Calculated properties

hexagonal FeGa2Si in P63/mmc, no. 194 | HISS (remark: without LO-TO splitting) | highest optical phonon frequency at Γ 394 cm^-1
monoclinic In3GaSe2S2 in Cm, no. 8, at p = 6 GPa | PET-OMAD-S+D3(BJ) (machine-learned potential) (remark: without LO-TO splitting) | highest optical phonon frequency at Γ 309 cm^-1
tetragonal ReAlSn in P4/nmm, no. 129 | GGA-PBEsol (remark: without LO-TO splitting) | highest optical phonon frequency at Γ 402 cm^-1
rhombohedral RbBa2AgBr6 in R3, no. 146 | r²SCAN (remark: without LO-TO splitting) | highest optical phonon frequency at Γ 134 cm^-1
orthorhombic Cd2TiSe2S2 in Fmm2, no. 42, same cell size and shape as Cd2SnSe2S2 | r²SCAN (remark: without LO-TO splitting) | highest optical phonon frequency at Γ 412 cm^-1
SnZr3CGe3 in P3m1 | r²SCAN (remark: without LO-TO splitting) | highest optical phonon frequency at Γ 656 cm^-1
cubic MgAuCuGa in F-43m, no. 216 | MACE-MPA-0 (machine-learned potential) (remark: without LO-TO splitting) | highest optical phonon frequency at Γ 246 cm^-1
orthorhombic magnesium orthogermanate in Imma, no. 74 | GGA-PBEsol (remark: without LO-TO splitting) | highest optical phonon frequency at Γ 773 cm^-1 [experiment: Mg2GeO4 (Fd-3m): highest zone-centre phonon 777 cm⁻¹ (powder, Raman)]
Na2TlInBr4 in P2/m, -1.5% uniaxial strain along [100] | MACE-MPA-0 (machine-learned potential) (remark: without LO-TO splitting) | highest optical phonon frequency at Γ 143 cm^-1
Sc3As2S in Immm, at 15 GPa | GGA-PBEsol (remark: without LO-TO splitting) | highest optical phonon frequency at Γ 369 cm^-1
monoclinic Sb4Se4TeS in P2/m, no. 10 | r2SCAN+D3(BJ) (remark: without LO-TO splitting) | highest optical phonon frequency at Γ 209 cm^-1
rhombohedral Ca2BiIO6 in R3, no. 146 | GGA-PBEsol (remark: without LO-TO splitting) | highest optical phonon frequency at Γ 602 cm^-1
orthorhombic VCo5 in Cmmm, no. 65 | r²SCAN (remark: doubtful; without LO-TO splitting) | highest optical phonon frequency at Γ 260 cm^-1
WC-type zirconium monotelluride, +2.4% (10-10) biaxial strain | r²SCAN (remark: without LO-TO splitting) | highest optical phonon frequency at Γ 194 cm^-1
rhombohedral Hf2ZnN in R-3m, no. 166, +1.2% (0001) biaxial strain | PET-OMat-S (machine-learned potential) (remark: without LO-TO splitting) | highest optical phonon frequency at Γ 508 cm^-1
rhombohedral Bi in R-3m, +1.5% uniaxial strain along [1-100] | DFT-LDA (remark: without LO-TO splitting) | highest optical phonon frequency at Γ 96 cm^-1 [experiment: unstrained Bi (rhombohedral (A7), R-3m): highest zone-centre phonon 98 cm⁻¹ (Raman)]